Computed values

| Formula | Symmetry | Case | Method | V/N [Å³ per atom] | expt. |
|---|---|---|---|---|---|
| Nb5Al3C | P63/mcm | - | PBEsol | 15.4 | - |
| c-TiS2 | - | +2% biaxial strain in the (110) plane | LDA | 18.5 | unstrained TiS2 (C2/m): volume 39.12 Å³/atom (diffraction) |
| ScSn2N3 | P-3m1 | - | PBEsol | 13.1 | - |
| V5CoSi2 | P-4m2 | - | HSE06 | 12.1 | - |
| ScAgTe2 | P3m1 | - | PBEsol | 28.0 | - |
| HgPb4S3Se2 | I4/mmm | - | r²SCAN | 27.3 | - |
| Li2HPS4 | P1 | -2% uniaxial strain along [100] | r²SCAN | 18.8 | - |
| TaWCu2Rh2 | Imm2 | - | PET-OMat-S (machine-learned potential) | 14.3 | - |